Task: estimate the DFT-r2SCAN result for Mn_Ni in ScNi₄Ga (space group F4̄3m, #216) (substitution level 1/16).
Answer: DOS within ~0.4 eV of E_F 0.693 states/eV per atom, spin polarization ratio near the Fermi energy 0.18 %, net spin magnetisation per cell 4.062 Bohr magnetons and maximum local spin moment 3.299 Bohr magnetons

Task: estimate the SevenNet-l3i5 (machine-learned potential) result for Sb₄As₂SeS₂ (space group C2/m, #12) (remark: doubtful: it relaxed to a cell whose proportions differ from the given one's by over 8%).
Answer: ΔE_f -0.11 eV per atom

Task: estimate the GAM result for VTaO₄ (space group P2₁/c, #14).
Answer: DOS within ~0.4 eV of E_F 0.422 states/eV per atom, spin polarization ratio near the Fermi energy 99.95 % and maximum local spin moment 1.938 Bohr magnetons

Q: What does DFT-r2SCAN give for Ba₂GaAsP (space group Pmmn, #59)?
A: The mean atomic volume is 31.1 Å^3/atom.

Task: estimate the r2SCAN+D4 result for LuB₂C (space group Pbam, #55).
Answer: DOS within ~0.4 eV of E_F 0.167 states/eV per atom

Task: estimate the MEAM (force field) result for the (101) surface of Co4Cu (space group I4/m) (8.9 Å film).
Answer: specific surface energy 2.05 J/m²

Q: What does PET-OMat-S (machine-learned potential) give for Mg₃ZnC₄N₈ (space group C2, #5)?
A: The Hill shear modulus is 17.62 GPa, the Young's modulus E in the Hill approximation is 48.26 GPa, the highest Γ-point phonon frequency of the simulation cell is 2112 cm-1, the excess enthalpy over a mechanical mixture of I4̄2d ZnCN₂ and I4̄2d MgCN₂ is 0.760 meV/atom, the Poisson's ratio (Voigt–Reuss–Hill average) is 0.369 and the polycrystalline P-wave velocity is 6.228 km/s.

Q: What does PET-OMAD-S (machine-learned potential) give for Hf2Ti2N (space group Cmmm) (remark: doubtful: the cell and its end members may not have kept one structure)?
A: The excess enthalpy over a mechanical mixture of Cmmm Ti₄N and Cmmm Hf₄N is 7.871 meV/atom.

Q: What does DFT-HSE06 give for a (110) slab of TiCo₂Si (approx. thickness 8 Å, Rh instead of the outermost Co) (remark: doubtful)?
A: The workfunction is 4.34 eV.

Q: What does DFT-HSE06 give for Na_Mg in wurtzite-derived Mg₂PN₃ (substitution level 1/16) (remark: doubtful: a missing or small moment may come from starting with too little spin, or none)?
A: The theoretical widest band gap in the vicinity of the Fermi level is 4.868 eV and the theoretical E_gap (HOMO-LUMO) is 0.000 eV.
As measured, undoped Mg2PN3 (Cmc21) has a band gap of 5.3 eV (powder, N K-edge X-ray emission and absorption spectroscopy).

Q: What does rVV10 give for Si_Se in cinnabar-type HgSe (16.7% Si doping)?
A: The theoretical E_gap (HOMO-LUMO) is 0.000 eV.

Q: What does DFT-PBEsol give for a Mg₂LaPd(010) slab (space group Cmcm, #63) (thickness t = 10.4 Å)?
A: The specific surface energy is 0.98 J/m².

Q: What does RS-DDH give for Mg_Ca in CaTeO₄ (space group P2/c, #13) (substitution level 1/8)?
A: The theoretical widest band gap in the vicinity of the Fermi level is 4.691 eV and the theoretical E_gap (HOMO-LUMO) is 4.691 eV.

Task: estimate the WC result for a Co₂Pt₂Ni₅(100) slab (space group C2/m, #12) (thickness t = 10.2 Å) (remark: doubtful: it includes the strain energy of another functional's geometry).
Answer: specific surface energy 3.11 J/m²

Task: estimate the DFT-HSE06 result for V_Nb⁰ (site 2 of 2) in MgZrNb₂O₈ (space group P2, #3) (48-atom simulation cell).
Answer: average displacement of first-nearest-neighbor atoms away from the defect site 0.243 Å and maximum displacement of a host atom from its unrelaxed position 0.559 Å

Q: What does DFT-HSE06 give for a MgScNi(001) slab (space group Cmcm, #63) (thickness t = 9.4 Å)?
A: The theoretical band gap E_g is 0.00 eV.